First-principles data

| crystal | symmetry | case | theory | remark | result | observed |
|---|---|---|---|---|---|---|
| Sc4Se3Te3 | - | neutral Te-on-Se antisite (6-fold site) in a sheet, 20-atom cell | DFT (PBE) | - | valence band maximum below the vacuum level 5.4 eV | - |
| ScAlO3 perovskite | Pnma | yttrium at the scandium position, 1 in 8 | TPSS | doubtful: it includes the strain energy of another functional's geometry | ΔE_sub -0.1 eV | - |
| NaPF6 | Fm-3m | - | DFT (PBEsol) | - | a-axis lattice constant 7.819 Å; density 2.333 g/cm³; average nearest-neighbour interatomic distance 1.708 Å; minimum distance between any two atoms 1.625 Å | a = 7.614 Å (single crystal, single-crystal X-ray diffraction), density 2.369 g/cm³ (298 K) |
| rhombohedral BiSbSe2S | R3m | - | PET-OMat-S+D3(BJ) (machine-learned potential) | - | V/N 26 Å³/atom | - |
| TiW5 | Cmmm | (010) surface, 6.7 Å film | DFT (PBE) | - | workfunction 4.9 eV | - |
| rhombohedral BiSbSeTe2 | R3m | 2D form, 1 layer | PBE+D3 | doubtful | valence band maximum below the vacuum level 5.1 eV | - |
| orthorhombic Ga3As2Sb (010) | Imm2 | 6.2 Å film | BLYP+D3(BJ) | - | workfunction 4.2 eV | - |
| In7As6Sb | I-4m2 | neutral Cu interstitial, 28-atom cell, from the pure elements | r2SCAN+D3(BJ) | doubtful: it includes the strain energy of another functional's geometry | formation energy E_f 1.7 eV | - |
| orthorhombic ordered InP0.8As0.2 | Imm2 | - | DFT (PBEsol) | doubtful: it includes the strain energy of another functional's geometry | formation energy from the elements -0.2 eV per atom | - |
| tetragonal NbNiAl2 (100) | I-4m2 | 5.7 Å film | DFT-LDA | - | density of states N(E) averaged over approximately E_F ± 0.2 eV 0.774 states/eV per atom | - |
| triclinic ordered Ge0.3Si0.7 | P1 | neutral vacant germanium site (site 2 of 3), 30-atom cell | rSCAN | doubtful | total magnetization of the cell 0.167 μ_B; largest on-site spin moment 0.037 μ_B | - |
| monoclinic ordered Hf0.5Ti0.5O2 | P2/c | - | DFT (PBE) | - | a-axis lattice constant 5.510 Å; lattice constant b 5.523 Å; c-axis lattice parameter 5.809 Å; density 6.181 g/cm³; average nearest-neighbour interatomic distance 1.962 Å; conventional unit cell angle β 118.0 deg | Hf0.5Ti0.5O2 (Pbcn): density 7.21 g/cm³ |
| tetragonal ordered AlAs0.5Sb0.5 | P-4m2 | germanium at the arsenic position, 1 in 8 | DFT (r2SCAN) | - | calculated maximum bandgap in the neighbourhood of the Fermi energy 1.045 eV; calculated HOMO-LUMO gap 0.000 eV | - |
| trigonal BeBr2 | P3_121 | neutral bromine self-interstitial, 27-atom cell | revPBE | - | total magnetization of the cell 1 μ_B; largest on-site spin moment 0.315 μ_B | - |
| cubic NiRu3Si8 | Pm-3m | - | PET-OMat-S (machine-learned potential) | - | Voigt–Reuss–Hill shear modulus 50.79 GPa; VRH Young's modulus 137.8 GPa; maximum phonon frequency at Γ (simulation cell) 364.0 cm-1; mixing energy relative to NiSi2 and RuSi2 in the Fm-3m structure -19.09 meV atom⁻¹; Poisson's ratio (Voigt–Reuss–Hill average) 0.356; longitudinal wave velocity of the polycrystalline aggregate 6.450 km/s | - |
| tetragonal TlI | I4/mmm | neutral thallium self-interstitial, under +1% of biaxial strain in the (001) plane, 32-atom cell | DFT-LDA | doubtful | total magnetization of the cell 0.000 μ_B; largest on-site spin moment 0.000 μ_B | - |
| trigonal Nb2CN | P-3m1 | neutral vacant niobium site, 36-atom cell | revPBE | - | density of states N(E) averaged over approximately E_F ± 0.4 eV 0.368 states/eV per atom | - |
| InAlPAs | P3m1 | (11-20) surface, 8.2 Å film | DFT (PBE) | - | average nearest-neighbour interatomic distance 2.449 Å; film thickness t from the outermost nuclear positions 7.101 Å; minimum distance between any two atoms 2.325 Å | - |
| Nb2C | Pnma | - | PET-MAD-S 1.6 (machine-learned potential) | - | V/N 14 Å³/atom | - |
| trigonal ordered In0.5Ga0.5Se | P-3m1 | 2D form, 3 layers | PBE+D3(BJ) | - | calculated energy gap 0.9 eV | - |
| cubic ordered GaSb0.25P0.75 | P-43m | - | GFN1-xTB (tight binding) | - | maximum phonon frequency at Γ (simulation cell) 294.4 cm-1 | - |
| tetragonal ordered Hf0.25Ti0.75 (110) | P4/mmm | 6.4 Å film | DFT (PBE) | - | workfunction 4.0 eV | - |
| orthorhombic ordered Ga0.2Al0.8Sb (100) | Imm2 | 6.5 Å film | DFT (PBE) | doubtful: it includes the strain energy of another functional's geometry | E_surf 0.6 J m-2 | - |
| cubic Fe3Cu | Pm-3m | - | DFT (PBEsol) | - | density of states N(E) averaged over approximately E_F ± 0.4 eV 1.008 states/eV per atom; spin polarization ratio near the Fermi energy 5.05 %; Voigt–Reuss–Hill shear modulus 84.01 GPa; VRH Young's modulus 216.9 GPa; maximum phonon frequency at Γ (simulation cell) 314.8 cm-1; largest on-site spin moment 1.982 μ_B | - |
| monoclinic Ga3As2PO12 | C2 | - | DFT (PBEsol) | - | direction-averaged optical dielectric constant 3.018; polarization-averaged long-wavelength refractive index 1.737 | - |
| In3AlN3Sb | Pmm2 | neutral Sb-on-Al antisite, 32-atom cell, from the pure elements | SevenNet-l3i5 (machine-learned potential) | - | formation energy E_f 1.8 eV | - |
| Mo (110) | - | 11.2 Å film | DFT (PBE) | - | density of states N(E) averaged over approximately E_F ± 0.2 eV 0.834 states/eV per atom | - |
| cubic Fe4Co3Pd | Im-3m | neutral cobalt on the palladium site, 32-atom cell | DFT-LDA | - | spin polarization ratio near the Fermi energy -65.49 %; total magnetization of the cell 67.6 μ_B; largest on-site spin moment 2.694 μ_B | - |
| orthorhombic Cu2GaAlO4 | Pnnm | - | SevenNet-0 (machine-learned potential) | - | Voigt–Reuss–Hill shear modulus 57.50 GPa; VRH Young's modulus 154.4 GPa; Poisson's ratio (Voigt–Reuss–Hill average) 0.342; longitudinal wave velocity of the polycrystalline aggregate 6.580 km/s; polycrystalline shear wave velocity 3.222 km/s; Debye temperature derived from elastic moduli 487.7 K | - |
| 1T-SnSe2 | P-3m1 | 2D form, 2 layers | HSE06@PBE | - | EA 5.2 eV | SnSe2 (P-3m1): electron affinity 5.18 eV (n-type) |
| tetragonal NiPt3Si4 | I4mm | neutral vacant silicon site (next to 1 Ni and 5 Pt), 32-atom cell | DFT (r2SCAN) | - | density of states N(E) averaged over approximately E_F ± 0.4 eV 0.190 states/eV per atom | - |
| monoclinic Pb6Te2SeS3 | C2/m | - | DFT-LDA | doubtful: it includes the strain energy of another functional's geometry | mixing energy relative to Pb2TeS and Pb2SeS in the R-3m structure 7.132 meV atom⁻¹ | - |